Computed values

When TaHfWC3 in I4mm is calculated with PET-OMAD-S (machine-learned potential), the volume is 11.1 Å³/atom. Experiment gives unstrained CdTe (F-43m) a volume of 34.01 Å³/atom (diffraction). When zinc-blende CdTe in F4̄3m, cubic (+1% (001) biaxial strain) is calculated with DFT-LDA, the volume is 32.8 Å³/atom.